First-principles data

Pt2Ni2GeSi (P4mm) was studied in PBEsol, where its near-Fermi-level density of states (DOS, window half-width ≈ 0.2 eV) equals 0.129 states/eV per atom, its polycrystalline shear modulus in the Voigt-Reuss-Hill approximation equals 60.94 GPa, its Young's modulus (Voigt–Reuss–Hill average) equals 167.4 GPa, its elastic stiffness coefficient c<sub>11</sub> equals 278.9 GPa, its elastic stiffness coefficient c<sub>12</sub> equals 192.0 GPa and its elastic stiffness coefficient c<sub>13</sub> equals 171.5 GPa.

Within r2SCAN, Ti2RhN (R-3m) is found to have a near-Fermi-level density of states (DOS, window half-width ≈ 0.2 eV) of 0.769 states/eV per atom, a ⟨v<sub>F</sub>⟩ of 3.128 10⁵ m/s, a directionally averaged bare plasma frequency of 4.508 eV, an unscreened plasma energy in the basal plane of 5.037 eV, a Drude ħω_p (c-axis component) of 3.196 eV and a bulk resistivity × MFP, directional mean of 8.496 10⁻¹⁶ Ω m².

WFe<sub>3</sub>Si<sub>2</sub> (No. 123) (+1.5% uniaxial strain along [100], other dimensions held) was studied in HSE06, where its near-Fermi-level density of states (DOS, window half-width ≈ 0.2 eV) equals 0.263 states/eV per atom, its energy relative to the unstrained structure equals 3.948 meV/atom and its uniaxial stress (+ tensile, − compressive) equals 7.913 GPa.

Within r2SCAN, ScRuCo2C (P4/mmm) (+1% biaxial strain in the (001) plane) is found to have a near-Fermi-level density of states (DOS, window half-width ≈ 0.2 eV) of 0.387 states/eV per atom, a spin polarization near the Fermi level of -11.45 %, a max. atomic spin moment m<sub>s</sub> of 1.085 μ_B, an energy relative to the unstrained structure of 2.977 meV/atom and a direction-averaged in-plane stress σ<sub>ip</sub> (positive for tension) of 4.104 GPa.

Within PBEsol, alpha-Sn (Fd-3m) (+2.4% biaxial strain in the (001) plane, other dimensions held) is found to have a near-Fermi-level density of states (DOS, window half-width ≈ 0.2 eV) of 0.096 states/eV per atom, an energy relative to the unstrained structure of 9.377 meV/atom and a direction-averaged in-plane stress σ<sub>ip</sub> (positive for tension) of 1.984 GPa.

FeNi5 (Cmmm) (on the lattice of PdNi5) was studied in LDA, where its near-Fermi-level density of states (DOS, window half-width ≈ 0.2 eV) equals 1.087 states/eV per atom, its spin polarization near the Fermi level equals -68.29 % and its max. atomic spin moment m<sub>s</sub> equals 2.792 μ_B.

Within r²SCAN+D3(BJ), 3R-niobium diselenide is found to have a near-Fermi-level density of states (DOS, window half-width ≈ 0.2 eV) of 0.917 states/eV per atom and a ⟨v<sub>F</sub>⟩ of 2.353 10⁵ m/s.

HfPdCuSi<sub>2</sub> (No. 119) was studied in r2SCAN, where its near-Fermi-level density of states (DOS, window half-width ≈ 0.2 eV) equals 0.252 states/eV per atom.

TiTaCo2Ge2 (P4mm) (on the lattice of TiTaV2Ge2) was studied in r2SCAN, where its near-Fermi-level density of states (DOS, window half-width ≈ 0.2 eV) equals 0.620 states/eV per atom, its spin polarization near the Fermi level equals -36.08 % and its max. atomic spin moment m<sub>s</sub> equals 1.781 μ_B.

ZrWB4 (Immm) was studied in LDA, where its near-Fermi-level density of states (DOS, window half-width ≈ 0.2 eV) equals 0.263 states/eV per atom.

MoRhNi (No. 194) was studied in LDA, where its near-Fermi-level density of states (DOS, window half-width ≈ 0.2 eV) equals 1.756 states/eV per atom and its max. atomic spin moment m<sub>s</sub> equals 0.000 μ_B.

MgLuCu3Ag (R3m) was studied in r²SCAN-L, where its near-Fermi-level density of states (DOS, window half-width ≈ 0.2 eV) equals 0.490 states/eV per atom.

Within LDA, La2N (P4/mmm) is found to have a near-Fermi-level density of states (DOS, window half-width ≈ 0.2 eV) of 0.732 states/eV per atom and a ⟨v<sub>F</sub>⟩ of 4.766 10⁵ m/s.

Hf4ZnC2S (P-6m2) (on the lattice of Hf4ZnN2S) was studied in r2SCAN, where its near-Fermi-level density of states (DOS, window half-width ≈ 0.2 eV) equals 0.458 states/eV per atom.

Within vdW-DF2, NiAs-type titanium monosulfide (+1.5% shear strain between [11-20] and [1-100]) is found to have a near-Fermi-level density of states (DOS, window half-width ≈ 0.2 eV) of 0.862 states/eV per atom, a ⟨v<sub>F</sub>⟩ of 2.351 10⁵ m/s, an energy relative to the unstrained structure of 0.364 meV/atom and a τ<sub>shear</sub> of 0.583 GPa.

Sr<sub>2</sub>Cu<sub>2</sub>CdO<sub>2</sub>Se<sub>2</sub> (No. 139) (on the lattice of Sr2Cu2ZnO2Se2) was studied in r2SCAN, where its near-Fermi-level density of states (DOS, window half-width ≈ 0.2 eV) equals 0.016 states/eV per atom.

Within r2SCAN, Cu<sub>3</sub>Ag<sub>3</sub>Al<sub>2</sub> (No. 189) is found to have a near-Fermi-level density of states (DOS, window half-width ≈ 0.2 eV) of 0.215 states/eV per atom.

Within r2SCAN, TiNbWN<sub>3</sub> (No. 174) is found to have a near-Fermi-level density of states (DOS, window half-width ≈ 0.2 eV) of 0.056 states/eV per atom.

Zn<sub>2</sub>LaS<sub>3</sub> (No. 164) was studied in r²SCAN+SOC, where its near-Fermi-level density of states (DOS, window half-width ≈ 0.2 eV) equals 0.325 states/eV per atom.

Within HSE06, Y2CuAl (Fm-3m) is found to have a near-Fermi-level density of states (DOS, window half-width ≈ 0.2 eV) of 0.517 states/eV per atom and a ⟨v<sub>F</sub>⟩ of 3.927 10⁵ m/s.

ZrNbSe<sub>4</sub> (No. 119) (-0.5% uniaxial strain along [001]) was studied in TASK, where its near-Fermi-level density of states (DOS, window half-width ≈ 0.2 eV) equals 0.374 states/eV per atom.

Measurements on Mn3Pt (Pm-3m) find an ordered moment of 3 μB (for Mn, give or take 0.3, at 77 K, by neutron diffraction, on a powder). Mn<sub>3</sub>Pt (No. 221) (+3% biaxial strain in the (110) plane) was studied in PBEsol+SOC (remark: doubtful), where its near-Fermi-level density of states (DOS, window half-width ≈ 0.2 eV) equals 1.322 states/eV per atom, its max. atomic spin moment m<sub>s</sub> equals 0.760 μ_B and its maximum absolute m<sub>orb</sub> over all atomic sites equals 0.037 μ_B.

LaPdAl (No. 187) was studied in PBEsol, where its near-Fermi-level density of states (DOS, window half-width ≈ 0.2 eV) equals 0.904 states/eV per atom, its ⟨v<sub>F</sub>⟩ equals 4.084 10⁵ m/s, its polycrystalline shear modulus in the Voigt-Reuss-Hill approximation equals 10.31 GPa, its Young's modulus (Voigt–Reuss–Hill average) equals 29.60 GPa, its elastic stiffness coefficient c<sub>11</sub> equals 111.2 GPa and its elastic stiffness coefficient c<sub>12</sub> equals 103.1 GPa.

Y<sub>2</sub>MoO<sub>2</sub> (No. 139) was studied in r²SCAN+SOC (remark: not the ground state), where its near-Fermi-level density of states (DOS, window half-width ≈ 0.2 eV) equals 0.144 states/eV per atom, its max. atomic spin moment m<sub>s</sub> equals 3.118 μ_B and its maximum absolute m<sub>orb</sub> over all atomic sites equals 0.007 μ_B.

Within OFR2, TiRuAuSn (I-4m2) is found to have a near-Fermi-level density of states (DOS, window half-width ≈ 0.2 eV) of 0.882 states/eV per atom and a ⟨v<sub>F</sub>⟩ of 2.322 10⁵ m/s.

MgZrAuZn (No. 216) was studied in HSE06, where its near-Fermi-level density of states (DOS, window half-width ≈ 0.2 eV) equals 0.354 states/eV per atom, its ⟨v<sub>F</sub>⟩ equals 6.627 10⁵ m/s, its polycrystalline shear modulus in the Voigt-Reuss-Hill approximation equals 45.07 GPa, its Young's modulus (Voigt–Reuss–Hill average) equals 118.4 GPa, its elastic stiffness coefficient c<sub>11</sub> equals 139.7 GPa and its elastic stiffness coefficient c<sub>12</sub> equals 88.82 GPa.

Within OFR2, MoPt2 (Immm) (+1.6% biaxial strain in the (100) plane) is found to have a near-Fermi-level density of states (DOS, window half-width ≈ 0.2 eV) of 0.636 states/eV per atom, a ⟨v<sub>F</sub>⟩ of 5.111 10⁵ m/s, an energy relative to the unstrained structure of 12.98 meV/atom and a direction-averaged in-plane stress σ<sub>ip</sub> (positive for tension) of 8.702 GPa.

Within HSE06, YCo<sub>3</sub>B<sub>2</sub> (No. 191) (at 15 GPa) is found to have a near-Fermi-level density of states (DOS, window half-width ≈ 0.2 eV) of 0.291 states/eV per atom.

Within WC, α′-Ag<sub>3</sub>In is found to have a near-Fermi-level density of states (DOS, window half-width ≈ 0.2 eV) of 0.298 states/eV per atom and a ⟨v<sub>F</sub>⟩ of 12.23 10⁵ m/s.

Within OFR2, Li<sub>2</sub>Zn (No. 63) is found to have a near-Fermi-level density of states (DOS, window half-width ≈ 0.2 eV) of 0.394 states/eV per atom.

Within PBEsol, YNiAg (No. 63) (on the lattice of YPtAg) is found to have a near-Fermi-level density of states (DOS, window half-width ≈ 0.2 eV) of 0.680 states/eV per atom, a directionally averaged bare plasma frequency of 3.838 eV and a bulk resistivity × MFP, directional mean of 16.50 10⁻¹⁶ Ω m².

LaPt<sub>4</sub>Al<sub>3</sub> (No. 166) (+0.75% biaxial strain in the (11-20) plane) was studied in optB88-vdW, where its near-Fermi-level density of states (DOS, window half-width ≈ 0.2 eV) equals 0.277 states/eV per atom.